Relaxed structures from a DFT study of InGaZnO4 (R3m) with Ti on 25% of the Zn sites (3.1×10²¹ cm⁻³); crystal with Ga and Zn in separate layers, periodic array of neutral dopants, at the undoped r2SCAN lattice

They can include metastable forms, forms that only their symmetry keeps from distorting, and reference structures, such as a clean host or a free molecule. Many lattices were held, and may come from another functional.

A doped cell (Ga4In4TiZn3O16, net moment 1.1 μB), relaxed in r2SCAN on the undoped crystal's lattice:
{"group": "R3m", "cell": {"a": 6.621, "c": 25.765}, "sites": [["Ga", "3a", 0, 0, 0.5685], ["Ga", "9b", 0.1682, 0.3365, 0.9003], ["In", "3a", 0, 0, 0.7824], ["In", "9b", 0.1674, 0.3347, 0.1174], ["O", "3a", 0, 0, 0.074], ["O", "3a", 0, 0, 0.4933], ["O", "3a", 0, 0, 0.6456], ["O", "3a", 0, 0, 0.9086], ["O", "9b", 0.0014, 0.5007, 0.0763], ["O", "9b", 0.0015, 0.5007, 0.9045], ["O", "9b", 0.0018, 0.5009, 0.4924], ["O", "9b", 0.1667, 0.3334, 0.9798], ["Ti", "3a", 0, 0, 0.9961], ["Zn", "9b", 0.1679, 0.3358, 0.3339]]}

A doped cell (4 Ga, 4 In, 16 O, 1 Ti and 3 Zn atoms, net moment 1 μB), relaxed in r2SCAN on the undoped crystal's lattice:
28
Lattice="-3.3106 5.7342 0 6.6213 0 0 0 -3.8228 -8.5883" pbc="T T T"
Ti 0.059 1.877 -8.473
O 3.29 -1.937 -8.065
O 1.676 0.944 -8.12
O -1.644 0.986 -8.065
O -0.015 -1.903 -8.044
O 0.018 1.901 -6.234
Ga -0.006 -1.908 -6.061
O 1.66 -0.941 -6.138
O 4.95 -0.947 -6.137
O 3.3 1.901 -6.138
Ga 3.306 -1.895 -6.02
Ga 1.676 0.944 -5.993
Ga -1.672 0.952 -6.02
O 1.655 0.956 -4.082
O 4.977 0.964 -4.1
O -0.002 3.809 -4.1
O 3.317 3.819 -4.126
In 1.655 -0.963 -3.012
In 4.977 -0.962 -3.036
In 0.001 1.911 -2.979
In 3.317 1.916 -3.012
O 0.001 -0.009 -1.974
O -1.661 2.87 -1.953
O 1.664 2.871 -1.974
O 3.32 -0.005 -1.902
Zn 0.018 0.032 -0.026
Zn 1.637 2.835 -0.026
Zn 4.956 2.873 -0.002
